{"formula": "Co₃Ir₃Nb₂", "sg": "Fmmm", "xc": "PET-OMat-S (machine-learned potential)", "mean atomic volume [Å³/atom]": 14}
{"formula": "HfRu6Zn", "sg": "P-6m2", "xc": "r2SCAN meta-GGA", "mean atomic volume [Å³/atom]": 14}
{"formula": "CsTaAs2O8", "sg": "C2/m", "xc": "HSE06 hybrid DFT", "mean atomic volume [Å³/atom]": 19}
{"formula": "AlNZr₃", "sg": "Cmcm", "xc": "r2SCAN meta-GGA", "mean atomic volume [Å³/atom]": 17}
{"formula": "Be3ZnTeS3", "sg": "R3m", "xc": "optPBE-vdW", "mean atomic volume [Å³/atom]": 18}
{"formula": "HgSe", "sg": "Pmn21", "xc": "DFT (PBEsol)", "mean atomic volume [Å³/atom]": 27, "expt.": "HgSe (F-43m): volume 28.15 Å³/atom (diffraction)"}
{"formula": "BaSr2Zr2PbO9", "sg": "P3m1", "xc": "DFT (PBEsol)", "mean atomic volume [Å³/atom]": 15}
{"formula": "AlF₆Ir", "sg": "R-3", "xc": "r2SCAN+rVV10", "mean atomic volume [Å³/atom]": 11}
{"formula": "KC₂N₅H₄O₆", "sg": "P1", "xc": "HSE06+D3", "mean atomic volume [Å³/atom]": 12}
{"formula": "Al₂CoCu", "sg": "Cmme", "xc": "r2SCAN+rVV10", "mean atomic volume [Å³/atom]": 12}
{"formula": "CrRu₃", "sg": "Pmmn", "xc": "DFT (PBEsol)", "mean atomic volume [Å³/atom]": 13}
{"formula": "PdRu₃Si₃Zr₂", "sg": "Amm2", "xc": "r2SCAN meta-GGA", "mean atomic volume [Å³/atom]": 15}
{"formula": "Ba6Os2N6O", "sg": "R-3", "xc": "HISS", "remark": "doubtful: the cell isn't fully relaxed", "mean atomic volume [Å³/atom]": 22}
{"formula": "BaNb₂O₆", "sg": "Pbam", "xc": "DFT (PBEsol)", "mean atomic volume [Å³/atom]": 14, "expt.": "BaNb2O6 (P21/c): volume 13.86 Å³/atom (diffraction)"}
{"formula": "Pd2CuSn4", "sg": "C2/m", "xc": "PET-MAD-S 1.6 (machine-learned potential)", "mean atomic volume [Å³/atom]": 21}
{"formula": "A15 AsV₃", "sg": "Pm-3n", "xc": "DFT (PBEsol)", "mean atomic volume [Å³/atom]": 13}
{"formula": "Zr5Rh4Cu", "sg": "P4/mmm", "xc": "PET-OMAD-S (machine-learned potential)", "mean atomic volume [Å³/atom]": 17}
{"formula": "ZrMoGe", "sg": "Pnma", "xc": "PET-OMat-S (machine-learned potential)", "mean atomic volume [Å³/atom]": 18}
{"formula": "Mn3Ge2", "sg": "R-3m", "xc": "PET-OMat-S (machine-learned potential)", "mean atomic volume [Å³/atom]": 14}
{"formula": "Mo₅TaW₄", "sg": "P4/mmm", "xc": "DFT (PBEsol)", "mean atomic volume [Å³/atom]": 16}
{"formula": "AlGaO₆Y₂", "sg": "P2₁/c", "xc": "r2SCAN meta-GGA", "mean atomic volume [Å³/atom]": 11}
{"formula": "LuO₈ScV₃", "sg": "Cm", "xc": "SevenNet-0 (machine-learned potential)", "mean atomic volume [Å³/atom]": 12}
{"formula": "In4Sc2Ag5Pd", "sg": "I4mm", "xc": "DFT (PBEsol)", "mean atomic volume [Å³/atom]": 19}
{"formula": "FeSeO4", "sg": "Pmn21", "xc": "DFT (PBEsol)", "remark": "not the ground state", "mean atomic volume [Å³/atom]": 12}
{"formula": "Ga₃InSSe₂Te", "sg": "Pm", "xc": "rev-vdW-DF2", "mean atomic volume [Å³/atom]": 27}
{"formula": "Bi₄SSeTe₄", "sg": "P2/m", "xc": "r2SCAN+D3(BJ)", "mean atomic volume [Å³/atom]": 32}
{"formula": "NiAs-type TeZr", "sg": "P6₃/mmc", "xc": "r2SCAN+SOC", "mean atomic volume [Å³/atom]": 24, "expt.": "volume 22.75 Å³/atom (diffraction)"}
{"formula": "Ca₄CdGe₄Hg₃", "sg": "I-42m", "xc": "SG4", "mean atomic volume [Å³/atom]": 23}
{"formula": "MgO₂Sr", "sg": "P3₁21", "xc": "rigid-ion Morse (force field)", "mean atomic volume [Å³/atom]": 16}
{"formula": "AlCdInO₄", "sg": "Imma", "xc": "r2SCAN meta-GGA", "mean atomic volume [Å³/atom]": 12}
{"formula": "F₆MoSr", "sg": "C2", "xc": "DFT (PBEsol)", "mean atomic volume [Å³/atom]": 17}
{"formula": "FrH₃K₂", "sg": "P-3m1", "xc": "DFT (PBEsol)", "mean atomic volume [Å³/atom]": 25}